tetragonal GeLi$_{3}$NaO$_{4}$ [I4$_{1}$/a]; HSE06; calculated least direct gap: 5.66 eV
orthorhombic Al$_{2}$BeO$_{6}$Si [Cmcm]; r2SCAN; net magnetic moment: 0.00 μB per atom
hexagonal Co$_{3}$GaY$_{2}$ [P6$_{3}$/mmc]; r2SCAN; bulk modulus: 101 GPa
tetragonal CaLa$_{2}$Li$_{2}$O$_{12}$SiTa$_{2}$ [I4$_{1}$/acd]; r2SCAN; bulk modulus: 122 GPa
monoclinic As$_{2}$Ca$_{15}$Mg$_{6}$S$_{12}$Sb$_{4}$(010) surface [C2/m]; r²SCAN+rVV10; surface energy: 0.84 J/m²
tetragonal AlBeCuMgS$_{4}$ [I$\bar{4}$]; r²SCAN, without spin-orbit coupling, over all directions; mean electron effective mass: 0.43 electron masses
rhombohedral CHfMg$_{2}$N$_{4}$Ti$_{2}$ [R$\bar{3}$m]; r2SCAN; density: 6.22 g/cm³; energy above competing phases: 51 meV/atom; cohesive energy: 6.05 eV/atom; states at Fermi level: 0.05 per eV per atom
triclinic Cd$_{15}$S$_{16}$Se$_{16}$Zn [P1]; G0W0 with spin-orbit coupling; calculated band gap: 1.91 eV
(As2H4)(H2S)6(As4S4)4 [P-1]; r²SCAN+rVV10; shear modulus: 4 GPa; Young's modulus: 11 GPa
rhombohedral CoGaSn(01$\bar{1}$5) surface [R$\bar{3}$m], no spin; r2SCAN; surface energy: 1.06 J/m²
monoclinic BaLaN$_{3}$Ti [P2$_{1}$/c]; r2SCAN; net magnetic moment: 0.00 μB per atom
AgAu2TaSe4 [P-42m], (001) surface; r²SCAN+rVV10 (remark: may be polar); surface energy: 0.54 J/m²
CoFe3N4 [P-43m]; r2SCAN; shear modulus: 55 GPa; Young's modulus: 148 GPa
orthorhombic Al$_{3}$B$_{4}$Mo$_{4}$ [Immm]; r2SCAN; density: 6.71 g/cm³; energy above competing phases: 103 meV/atom; cohesive energy: 5.66 eV/atom; states at Fermi level: 0.30 per eV per atom
orthorhombic AsTeY [Pnma]; derived from HSE06, and from the study of doping limits (r²SCAN+rVV10, against HSE06's band edges); span between the two doping limits: 1.57 eV
orthorhombic BNi$_{3}$Pt$_{7}$ [Cmcm]; r2SCAN (remark: the magnetic order is undecided); net magnetic moment: 0.35 μB per atom
rhombohedral Hf$_{2}$LuOs$_{6}$(10$\bar{1}$1) surface [R$\bar{3}$m]; r2SCAN; work function: 3.72 eV
Zr5N7 [C2/m]; r2SCAN; volume: 12.2 Å³ per atom
hexagonal Ge$_{10}$Hg [P6/mmm]; r²SCAN+rVV10; volume: 23.5 Å³ per atom
tetragonal InTe$_{2}$Tl [I4/mcm]; r²SCAN+rVV10; volume: 32.8 Å³ per atom [measured: volume = 32.38 Å³/atom (diffraction)]
tetragonal LuRu$_{2}$Si$_{2}$ [I4/mmm]; r2SCAN; calculated band gap: 0.00 eV
hexagonal ILu$_{4}$Ni$_{3}$Si$_{3}$ [P$\bar{6}$m2]; r²SCAN, for its lowest face; surface energy: 0.29 J/m²; work function: 3.43 eV
TlCrReO8 [P-3]; r²SCAN+rVV10; shear modulus: 11 GPa; Young's modulus: 28 GPa
CdTe [P6422]; DD-RSH-CAM with spin-orbit coupling; calculated band gap: 1.02 eV [measured: CdTe (F-43m): band gap = 1.5 eV (bulk)]
orthorhombic O$_{25}$Ti$_{4}$W$_{6}$ [Cmcm]; r²SCAN+U; calculated band gap: 0.99 eV
monoclinic Be$_{3}$MgTe$_{6}$Zn$_{2}$ [C2]; r²SCAN+rVV10; formation energy: -0.56 eV per atom
cubic Cd$_{6}$O$_{8}$Ti [Fm$\bar{3}$m]; HSE06; net magnetic moment: 0.00 μB per atom
stannite Cu$_{2}$GeSe$_{4}$Zn; HSE06; volume: 22.1 Å³ per atom [measured: volume = 21.73 Å³/atom (diffraction)]
AgCu2TaSe4 [P-42m]; DD-r²SCANH with spin-orbit coupling; excess of the least direct gap over the band gap by DD-r2SCANH: 0.27 eV
TiTa6CrP8 [Cmm2], (001) surface, no spin; PBEsol; surface energy: 2.12 J/m²
monoclinic GeNaO$_{5}$RbSn(001) surface [P2$_{1}$/c]; r2SCAN; surface energy: 0.39 J/m²
tetragonal AlCd$_{2}$KO$_{4}$ [I$\bar{4}$2m]; HSE06; calculated band gap: 2.73 eV